Simulation summary

Q: What does r²SCAN give for NbO (space group Pm-3m) (-0.75% uniaxial strain along [111])?
A: The volume is 12 Å³/atom.
Experiment gives unstrained NbO (Pm-3m) a volume of 12.44 Å³/atom (diffraction).

Task: estimate the SevenNet-l3i5+D3(BJ) (machine-learned potential) result for Na2NiCrF7 (space group Imma, #74) (biaxially strained by -1.5% in the (001) plane).
Answer: energy relative to the unstrained cell 2.577 meV/atom and mean in-plane stress, positive in tension -2.223 GPa